DFT results

DFT-LDA gives Ca2ZrTiO6 in C2/m (on the lattice of Sr2ZrTiO6) a computed energy band gap of 2.56 eV.

HSEsol predicts that rhombohedral Y4Te3 in R-3m, No. 166 has a computed energy band gap of 0.00 eV.

DFT (PBEsol) gives monoclinic Mg4STe3 in Cm, No. 8 (under biaxial strain of -2% in the (001) plane) a computed energy band gap of 1.83 eV.

SCAN gives tetragonal CrSnGe in I4mm, No. 107 (remark: doubtful: the gap is so narrow that the bands may be crossed or inverted) a computed energy band gap of 0.09 eV.

HSE06 hybrid DFT predicts that Ta3ZrVN5 in P3m1 (on the lattice of Ta3NbVN5) has a computed energy band gap of 0.00 eV.

GW (G₀W₀@r2SCAN) predicts that CdBe3SeTe3 in Amm2 has a computed energy band gap of 2.99 eV.

r2SCAN meta-GGA gives orthorhombic Sc2Pd2HgAu in Amm2, No. 38 a computed energy band gap of 0.00 eV.

HISS predicts that CuTl3Sb2Te2 in P-4m2 has a computed energy band gap of 0.00 eV.

r2SCAN+rVV10 gives rhombohedral BaPb2I6 in R-3m, No. 166 a computed energy band gap of 2.56 eV.

HSE03+SOC gives orthorhombic HfZr3CN2 in Imm2, No. 44 a computed energy band gap of 0.00 eV.

DFT (PBEsol) gives monoclinic K2Cu2SeS in C2/m, No. 12 a computed energy band gap of 0.35 eV.

r2SCAN meta-GGA predicts that beta-Ge3N4 in P63/m, No. 176 has a computed energy band gap of 2.67 eV.

HSE06 hybrid DFT gives tetragonal Ta3Pd2 in I4/mmm, No. 139 (using the V3Pd2 cell parameters) a computed energy band gap of 0.00 eV.

DFT-LDA gives rhombohedral Cd5S2Se3 in R-3m, No. 166 a computed energy band gap of 0.00 eV.

r2SCAN meta-GGA predicts that monoclinic SrCaBi3 in C2/c, No. 15 has a computed energy band gap of 0.00 eV.

optPBE-vdW gives monoclinic Zr3S3SeTe2 in Cm, No. 8 (under biaxial strain of -3% in the (001) plane) (remark: doubtful: the gap is so narrow that the bands may be crossed or inverted) a computed energy band gap of 0.11 eV.

HSE06 hybrid DFT predicts that Be2Ti in P6/mmm has a computed energy band gap of 0.00 eV. Measurements on Be2Ti (Fd-3m) find a band gap of 0 eV (a metal, no gap).

DFT (PBEsol) predicts that hexagonal CsNdS2 in P63/mmc, No. 194 (under biaxial strain of +1.5% in the (0001) plane) has a computed energy band gap of 0.00 eV.

r2SCANh gives trigonal In4Al2PSb5 in P3m1, No. 156 (under biaxial strain of +1.5% in the (0001) plane) a computed energy band gap of 0.15 eV.

GW (G₀W₀@PBE) gives monoclinic CaBiS2Br in C2/m, No. 12 ((010) plane strained biaxially by +3%, remaining dimensions unchanged) a computed energy band gap of 3.02 eV.

DD-RSH-CAM gives trigonal RbCdInBr6 in P312, No. 149 a computed energy band gap of 5.56 eV.

HSE06 hybrid DFT predicts that orthorhombic WMoPt2 in Pmm2, No. 25 has a computed energy band gap of 0.00 eV.

GLLB-SC gives chalcopyrite ZnGeAs2 (uniaxially strained by -1% along [100]) a computed energy band gap of 0.47 eV. Experiment gives unstrained ZnGeAs2 (I-42d) a band gap of 1.15 eV.

HSE06 hybrid DFT predicts that tetragonal PdGeSi in I4mm, No. 107 has a computed energy band gap of 0.00 eV.

HSE06 hybrid DFT predicts that monoclinic Zn3PI3 in Pm, No. 6 (uniaxially strained by -1.2% along [100]) has a computed energy band gap of 3.03 eV.

HSE06 hybrid DFT predicts that monoclinic Sn2SeS3 in C2, No. 5 has a computed energy band gap of 2.71 eV.

GW (G₀W₀@r2SCAN) gives monoclinic Ba3SrH6Br2 in Cm, No. 8 a computed energy band gap of 3.98 eV.

HSE06 hybrid DFT predicts that tetragonal Be2SnSiAs4 in I-4, No. 82 (under biaxial strain of -0.8% in the (110) plane) has a computed energy band gap of 1.26 eV.

HISS predicts that tetragonal AgCuHgGeSe4 in I-4, No. 82 (under biaxial strain of -0.5% in the (100) plane) has a computed energy band gap of 0.92 eV.

HSE06 hybrid DFT gives monoclinic ZnAgGaTe3 in Cm, No. 8 a computed energy band gap of 0.94 eV.

r2SCAN+rVV10 gives rhombohedral Ca2Rh3Ni in R-3m, No. 166 (uniaxially strained by -2% along [1-100]) a computed energy band gap of 0.00 eV.

HSE06 hybrid DFT gives 1T-CoTe2 a computed energy band gap of 0.00 eV. Experimentally, CoTe2 (Pnnm) has a band gap of 0 eV (a metal, no gap).